RuFeSi4 (R-3m) by PBE -> electronic density of states near the Fermi level (within about 0.2 eV) 0.557 states/eV per atom
BeHgZn2Te4 (C2) by PBEsol -> distance from mercury to the closest atom in its first coordination shell 2.775 Å, longest Hg–neighbour distance in the first coordination sphere 2.788 Å
rhombohedral BiAlO3, +1% biaxial strain in the (0001) plane by PBEsol -> cell volume per atom 11 Å³ per atom
Ti2N2Se (Cmc21) by HSE06 -> computed minimum direct band gap 1.714 eV
ZrNbPt2 (Amm2) by r2SCAN -> electronic density of states near the Fermi level (within about 0.2 eV) 0.533 states/eV per atom, average Fermi velocity 3.998 10⁵ m/s
InSnTe2 (P4/mmm), +1% biaxial strain in the (001) plane, other dimensions held by PBEsol -> computed band gap E_g 0.0 eV
Cu2ZnSnS4 (I-42m), +2.25% biaxial strain in the (110) plane, other dimensions held by PET-OMat-S (machine-learned potential) -> strain energy per atom 9.788 meV atom⁻¹, mean in-plane stress (negative in compression) 3.246 GPa
MnFe2 (C2/m), -1.5% uniaxial strain along [100] by MEAM (force field) -> cell volume per atom 12 Å³ per atom
Na3Cr3GeO8 (P2/m) by PBEsol -> distance from chromium to the closest atom in its first coordination shell 1.987 Å, longest Cr–neighbour distance in the first coordination sphere 2.005 Å
MnBC (P-6m2) by PBE -> electronic density of states near the Fermi level (within about 0.2 eV) 0.316 states/eV per atom, average Fermi velocity 4.722 10⁵ m/s, spin polarization near the Fermi level -40.80 %, maximum local spin moment 3.297 Bohr magnetons
VNbSiN (R3m), at 1.5 GPa by r2SCAN -> cell volume per atom 12 Å³ per atom
ZnTe (P63mc) by PBEsol -> computed band gap E_g 1.2 eV [experimental value: ZnTe (F-43m): band gap 2.26 eV]
NaS (Fm-3m) by PBE (remark: doubtful: it includes the strain energy of another functional's geometry) -> total-energy difference E − E_P63/mmc 548.7 meV atom⁻¹
Bi4Sb2Te9, 2D sheet by PBE -> effective mass of electrons 0.09 m_0
Bi2Te3 (R-3m), +0.75% biaxial strain in the (0001) plane by LDA -> cell volume per atom 33 Å³ per atom [experimental value: unstrained Bi2Te3 (R-3m): volume 33.95 Å³/atom (diffraction)]
PtLi4 (Im-3m) by PET-OMat-S (machine-learned potential) -> K_0 33 GPa
CaCd2As2 (P-3m1), -1% biaxial strain in the (0001) plane by PBE -> (0001) out-of-plane strain 0.691 %
MnBr2 (C2/m), +1.6% biaxial strain in the (001) plane, other dimensions held by r²SCAN+rVV10 (remark: doubtful) -> hole eff. mass (directional harmonic avg.) 1.395 m_0
Ga3AlAs3Sb (P3m1), +2.4% biaxial strain in the (10-10) plane, other dimensions held by HSE06 (remark: doubtful: the step to a band edge, which was taken from another method's bands, may not hold here) -> computed band gap E_g 0.0 eV
In4GeTe7 (P-3m1) by vdW-DF-cx -> electronic density of states near the Fermi level (within about 0.4 eV) 0.401 states/eV per atom
W3MoSSe7 (P3m1), -1% biaxial strain in the (0001) plane by rev-vdW-DF2 -> (0001) out-of-plane strain 0.461 %
VAsCl (P3m1) by PBE+D2 (remark: doubtful: it includes the strain energy of another functional's geometry) -> formation energy from the elements -0.6 eV/atom
LaAu2Si2 (I4/mmm), -0.5% biaxial strain in the (001) plane by r2SCAN -> computed band gap E_g 0.0 eV
InTe (P63/mmc), -3.6% biaxial strain in the (0001) plane, other dimensions held by PET-MAD-S 1.6+D3(BJ) (machine-learned potential) -> strain energy per atom 23.30 meV atom⁻¹, mean in-plane stress (negative in compression) -3.174 GPa
Nb4AsP3 (Pmm2), +1.5% uniaxial strain along [010] by SevenNet-l3i5 (machine-learned potential) -> strain energy per atom 2.275 meV atom⁻¹, uniaxial stress σ (positive in tension) 2.916 GPa
wurtzite InN (P63mc), +0.75% biaxial strain in the (0001) plane by PBEsol -> (0001) out-of-plane strain -0.608 %
CrMoS6 (P4/mmm), at 4 GPa by PBEsol -> a-axis length 4.480 Å, cell length c 8.938 Å, density 3.151 g/cm³, average nearest-neighbour interatomic distance 2.217 Å, average Cr-site bond length (6 nearest neighbors) 2.219 Å
Li2ZnCdP2 (P-4m2), +1% uniaxial strain along [100] by PBE -> strain energy per atom 0.523 meV atom⁻¹, uniaxial stress σ (positive in tension) 1.023 GPa
NiAgCu2 (R3m), -2% uniaxial strain along [0001] by PBE -> cell volume per atom 13 Å³ per atom
Pb2TiSiO6 (P4/mmm), at 5 GPa by MACE-MPA-0 (machine-learned potential) -> cell volume per atom 11 Å³ per atom
τ-boride Ti3Co20B6 by PBE -> maximum local spin moment 1.080 Bohr magnetons
GeSi3O8 (C2/m) by PBE -> hole eff. mass (directional harmonic avg.) 1.311 m_0